Calculated properties

Hf2Ta (space group P3m1) was studied in PET-MAD-S 1.6 (machine-learned potential), where its volume equals 20.5 Å3/atom.
Within PBEsol, SnO2 (space group P4_2/nmc, No. 137) (remark: doubtful) is found to have a volume of 11.4 Å3/atom. As measured, SnO2 (P42/mnm) has a volume of 11.92 Å³/atom (diffraction).
ZrAg2 (space group I4/mmm, No. 139) was studied in PET-OMAD-S (machine-learned potential), where its volume equals 18.3 Å3/atom.
InGaSe2 (space group P4/mmm, No. 123) was studied in MACE-MPA-0 (machine-learned potential), where its volume equals 24.1 Å3/atom.
Gd2VB2 (space group Pnma) was studied in PBE+U, where its volume equals 19.1 Å3/atom.
Within r²SCAN, rock salt SnTe is found to have a volume of 32.3 Å3/atom. As measured, SnTe (Fm-3m) has a volume of 31.45 Å³/atom (diffraction).
In2Ga3N5 (space group R3m) was studied in PBEsol, where its volume equals 13.0 Å3/atom.
Within CHGNet 0.3.0 (machine-learned potential), ZrTiSe4 (space group P4/nbm) is found to have a volume of 23.6 Å3/atom. As measured, ZrTiSe4 (P2/m) has a volume of 23.13 Å³/atom (diffraction).